Simulation summary

DFT-r2SCAN run on Cr2Nb13O15 (space group C2/m) finished: bulk modulus = 249 GPa
r2SCAN+U run on orthorhombic ZnMnO₂ (space group Pca2₁) finished: bulk modulus = 134 GPa
DFT-r2SCAN run on cubic FrK₂As (space group Fm3̄m) finished: bulk modulus = 16 GPa
r2SCAN+U run on BaCr2ReO6 (space group P6322) finished: bulk modulus = 99 GPa
r2SCAN+rVV10 run on rhombohedral bismuth selenide (space group R3̄c) finished: bulk modulus = 51 GPa; vs experiment: Bi2Se3 (R-3m): bulk modulus 32.9 GPa (powder, equation-of-state fit)
r2SCAN+rVV10 run on BaMg3Cd2Bi4 (space group P-3m1) finished: bulk modulus = 40 GPa
r2SCAN+rVV10 run on tetragonal HgCd₄S₅ (space group I4̄) finished: bulk modulus = 63 GPa
r2SCAN+rVV10 run on hexagonal SrMo₆Se₆ (space group P6̄) finished: bulk modulus = 50 GPa